First-principles data

compound; space group; system; functional; remark; result; lab value
fluorite-type CoSi₂; Fm-3m, cubic; -; GFN1-xTB (tight binding); -; cell volume per atom 14 Å3/atom; volume = 12.87 Å³/atom (diffraction)
zinc-blende GaN; -; -; DFT-LDA; -; cell volume per atom 11 Å3/atom; GaN (P63mc): volume = 11.52 Å³/atom (diffraction)
tetragonal Ge₂NbZrO₆; P4/mmm, tetragonal; -; SevenNet-0 (machine-learned potential); without LO-TO splitting; ω_max(Γ) 762 cm⁻¹; -
orthorhombic ZrMoTi₂O₈; C222, orthorhombic; -; revPBE; doubtful: it includes the strain energy of another functional's geometry; E_form -2.7 eV per atom; -
cubic Lu₃ZrSe₄; Pm-3m, cubic; -; DFT (r2SCAN); -; E_form -1.6 eV per atom; -
orthorhombic Ta₃Mo₅; Pmmm, orthorhombic; -1.5% (010) biaxial strain; DFT (PBEsol); -; cell volume per atom 16 Å3/atom; -
LaBiAl2O6; P4/nbm; -; PBE+D3(BJ); doubtful: it includes the strain energy of another functional's geometry; E − E(I-42m ordering) 2.205 meV atom⁻¹; -
monoclinic Ga₃NPAs; Cm, monoclinic; -; DFT (PBEsol); -; E_form -0.3 eV per atom; -